Task: estimate the LDA result for trigonal B2NP (space group P-3m1).
Answer: volume 7.5 Å³ per atom

Task: estimate the HSE06@PBE result for tetragonal perovskite SrHfO3 (under 2.5 GPa pressure).
Answer: computed band gap 5.94 eV
Experiment gives SrHfO3 (cubic perovskite, Pm-3m) at ambient pressure a band gap of 6.1 eV.

Task: estimate the PET-OMat-S+D3(BJ) (machine-learned potential) result for GaAlBi2 (space group P-4m2) (+2% uniaxial strain along [001]).
Answer: energy relative to the unstrained cell 1.641 meV/atom and uniaxial stress, positive in tension 0.816 GPa

Q: What does rSCAN give for a sheet of VReS2Se2 (remark: doubtful)?
A: The ionization potential is 5.97 eV.

Q: What does PET-OMAD-S (machine-learned potential) give for trigonal SnSi2Ge3 (space group P3m1)?
A: The elastic constant C44 is 28.67 GPa.

Q: What does WC give for rhombohedral calcium aluminum zirconium oxide CaAl2ZrO6 (space group R32) (under 4.5 GPa pressure)?
A: The mean electron effective mass is 1.92 electron masses.

Task: estimate the PBEsol result for rhombohedral Sn4Ge3Si3 (space group R3m) ([11-20]–[0001] shear strain: +5.4%).
Answer: mean distance to the nearest neighbour 2.520 Å, shortest distance from Si to its first shell of neighbours 2.349 Å and longest distance from Si to its first shell of neighbours 2.591 Å

Q: What does PBEsol give for Hf4W2BN (space group P-3m1)?
A: The density of states within about 0.2 eV of the Fermi level is 1.016 states/eV per atom.

Q: What does AM05 give for tetragonal intermetallic La2IrIn8 (space group P4/mmm) (remark: doubtful: it includes the strain energy of another functional's geometry)?
A: The formation energy is -0.46 eV per atom.

Q: What does r2SCAN give for tetragonal nickel cobalt silicide NiCoSi2 (space group P4/mmm)?
A: The computed band gap is 0.00 eV.

Q: What does AM05 give for cubic tantalum niobium carbide Ta3NbC4 (space group Pm-3m)?
A: The bulk modulus is 345 GPa.

Task: estimate the PBE result for monoclinic In2Ga2P3Sb (space group Pm) (constrained to the In2Ga2As3Sb lattice) (remark: doubtful).
Answer: density of states within about 0.2 eV of the Fermi level 0.013 states/eV per atom

Q: What does PBEsol give for cubic cesium cadmium lead bromide Cs2CdPbBr6 (space group Fm-3m) (-2% biaxial strain parallel to (001))?
A: The hole mass (harmonic mean over directions) is 0.454 m_e, the energy relative to the unstrained cell is 5.693 meV/atom and the mean in-plane stress, positive in tension is -1.287 GPa.

Task: estimate the LDA result for WMo5 (space group P4/mmm) (-2.4% uniaxial strain along [001]).
Answer: volume 15.0 Å³ per atom

Task: estimate the rSCAN result for cubic indium gallium nitride In3GaN4 (space group P-43m) (remark: doubtful: it includes the strain energy of another functional's geometry).
Answer: formation energy -0.18 eV per atom

Q: What does PET-MAD-S 1.6+D3(BJ) (machine-learned potential) give for HfSnF8 (space group P2)?
A: The formation energy is -3.30 eV per atom.

Q: What does PBE give for hexagonal Zr2N2S (space group P63/mmc)?
A: The hole mass (harmonic mean over directions) is 0.474 m_e.

Q: What does PBE give for rhombohedral scandium bismuth oxide ScBiO3 (space group R3c)?
A: The formation energy is -2.35 eV per atom.

Q: What does optB88-vdW give for tetragonal intermetallic SrMg2 (space group I4/mmm)?
A: The density of states within about 0.4 eV of the Fermi level is 0.691 states/eV per atom.

Task: estimate the PBE+D3(BJ) result for trigonal Sn2S2SeTe (space group P3m1) (-1.5% [0001] uniaxial strain).
Answer: lattice constant a 3.805 Å, lattice constant c 23.83 Å, density 5.649 g/cm³, mean distance to the nearest neighbour 2.699 Å, shortest distance from Sn to its first shell of neighbours 2.619 Å and longest distance from Sn to its first shell of neighbours 2.933 Å

Task: estimate the PBE result for VO2(R) (ferromagnetic (001) planes stacked antiferromagnetically).
Answer: lattice constant a 4.617 Å, lattice constant c 2.782 Å, density 4.644 g/cm³ and mean distance to the nearest neighbour 1.915 Å
Measurements on VO2 (rutile, P42/mnm) find a = 4.53, c = 2.869 Å (tetragonal high-temperature phase). Measurements on VO2 (tetragonal, P42/mnm) find a density of 4.65 g/cm³ (theoretical density).

Task: estimate the PBE result for Mg4STe3 (space group P-4m2).
Answer: volume 31.2 Å³ per atom

Q: What does PET-MAD-S 1.6 (machine-learned potential) give for orthorhombic In2AlP2Sb (space group Imm2)?
A: The volume is 26.7 Å³ per atom.

Q: What does r2SCAN+rVV10 give for hexagonal nickel niobium sulfide NiNbS4 (space group P-6m2) (+2.4% biaxial strain parallel to (0001))?
A: The density of states within about 0.2 eV of the Fermi level is 0.526 states/eV per atom, the energy relative to the unstrained cell is 14.23 meV/atom and the mean in-plane stress, positive in tension is 5.109 GPa.

Q: What does PET-OMat-S (machine-learned potential) give for rhombohedral SrAg4PSb (space group R3m) (-3% biaxial strain parallel to (0001))?
A: The volume is 21.3 Å³ per atom.

Q: What does PET-OMAD-S (machine-learned potential) give for orthorhombic BiInS2Te (space group Imm2) (under 1 GPa pressure)?
A: The volume is 28.7 Å³ per atom.

Q: What does MACE-MPA-0 (machine-learned potential) give for Ti3VO8 (space group Cm) (remark: without LO-TO splitting)?
A: The highest zone-center phonon frequency is 807 cm⁻¹.

Task: estimate the revTPSS result for tetragonal copper gallium oxide CuGaO2 (space group P4/mmm).
Answer: density of states within about 0.2 eV of the Fermi level 0.469 states/eV per atom and mean Fermi velocity 4.056 10⁵ m/s

Q: What does GW (G0W0 from PBE) give for rhombohedral GeS (space group R3m) (remark: doubtful: the step to a band edge, which was taken from another method's bands, may not hold here)?
A: The computed band gap is 0.20 eV.
When GeS (Pnma) is measured, the band gap is 1.77 eV (298 K).

Task: estimate the PBEsol result for rhombohedral SnSSe (space group R3m) (-0.8% [1-100] uniaxial strain).
Answer: volume 24.7 Å³ per atom

Q: What does PBE give for the aluminum nitride AlN ([0001]–[1-100] shear strain: +1.2%)?
A: The energy relative to the unstrained cell is 0.534 meV/atom and the shear stress is 1.345 GPa.

Q: What does PET-OMAD-S (machine-learned potential) give for B2 ZrRu (space group Pm-3m) (under 10 GPa pressure)?
A: The volume is 16.0 Å³ per atom.
In experiments on ZrRu (Pm-3m) at ambient pressure, the volume is 17.16 Å³/atom (diffraction).